We ran r²SCAN on K3NbSe4 (I-43m, No. 217) and found that its average volume per atom is 32.5 Å^3/atom. When diniobium carbide (P-3m1, No. 164) is calculated with r²SCAN, the average volume per atom is 14.1 Å^3/atom. Experimentally, LiCu2Ge (Fm-3m) has a volume of 12.78 Å³/atom (diffraction). We ran r²SCAN on LiCu2Ge (Fm-3m, No. 225) and found that its average volume per atom is 12.4 Å^3/atom. We ran HSE on TaPtGa (F-43m, No. 216) and found that its average volume per atom is 18.1 Å^3/atom. We ran r²SCAN on Nb3B5 (P-62m) and found that its average volume per atom is 10.1 Å^3/atom. When Ba3Mn2Cd4Sb6 (P-3m1, No. 164) is calculated with r²SCAN+rVV10, the average volume per atom is 31.4 Å^3/atom. We ran r²SCAN+D4 on Li5TiN3 (Imm2) and found that its average volume per atom is 9.3 Å^3/atom. When Ag2ZrBr6 (C2/m, No. 12) is calculated with r²SCAN+rVV10, the average volume per atom is 29.7 Å^3/atom. We ran r²SCAN on Sr4Bi3Te (Pm-3m, No. 221) and found that its average volume per atom is 39.5 Å^3/atom. We ran r²SCAN+rVV10 on LiCu2NbS4 (P-42m, No. 111) and found that its average volume per atom is 20.2 Å^3/atom. When ReO2F (Cmmm, No. 65) is calculated with r²SCAN+rVV10, the average volume per atom is 14.1 Å^3/atom. When Cu2AsPS2 (C2221, No. 20) is calculated with r²SCAN, the average volume per atom is 18.1 Å^3/atom. We ran r²SCAN on NaMg4Tl4Pb (P4/m, No. 83) and found that its average volume per atom is 24.6 Å^3/atom. When Au5Ga4Sb3 (R-3m, No. 166) is calculated with r²SCAN+rVV10, the average volume per atom is 21.2 Å^3/atom. We ran r²SCAN+rVV10 on La2SiBr2 (C2/m, No. 12) and found that its average volume per atom is 31.5 Å^3/atom. Measurements on Rb2Te3 (Pnma) find a volume of 40.83 Å³/atom (diffraction). We ran r²SCAN on Rb2Te3 (Pnma, No. 62) and found that its average volume per atom is 41.9 Å^3/atom.